DFT results

Q: What does HSE06+D3(BJ) give for ordered Ta3Te1.5S0.5 (space group No. 38)?
A: The volume is 20 Å³/atom.

Task: estimate the PBEsol result for Hf2CS (space group No. 160).
Answer: volume 14 Å³/atom

Q: What does PBEsol give for W2TiSi2C5 (space group No. 160) (+3% uniaxial strain along [0001])?
A: The volume is 12 Å³/atom.

Task: estimate the r²SCAN+SOC result for MgLaAgSiGe (space group No. 20).
Answer: volume 21 Å³/atom

Q: What does SevenNet-0 (machine-learned potential) give for Rh3Sb (space group No. 194)?
A: The volume is 16 Å³/atom.

When PrNiO3 (Pnma) is measured, the volume is 11.08 Å³/atom (diffraction).
Q: What does PBEsol+U give for PrNiO3 (space group R-3c) (remark: doubtful: the run may have ended in a false, metastable or unconverged electronic or spin state)?
A: The volume is 11 Å³/atom.

Task: estimate the r2SCAN result for KMg2GaO4 (space group No. 121).
Answer: volume 13 Å³/atom

Q: What does r2SCAN give for CsKNaSb (space group P-3m1)?
A: The volume is 42 Å³/atom.

Task: estimate the PBEsol result for In2Ge (space group No. 12).
Answer: volume 24 Å³/atom

Q: What does vdW-DF-cx give for SrAuCuSi2 (space group F222)?
A: The volume is 18 Å³/atom.

Task: estimate the HSE06 result for TaNb2Ga (space group No. 123).
Answer: volume 17 Å³/atom

Q: What does r2SCAN give for Na3Ag3Sb2 (space group No. 166) (+1% uniaxial strain along [0001])?
A: The volume is 26 Å³/atom.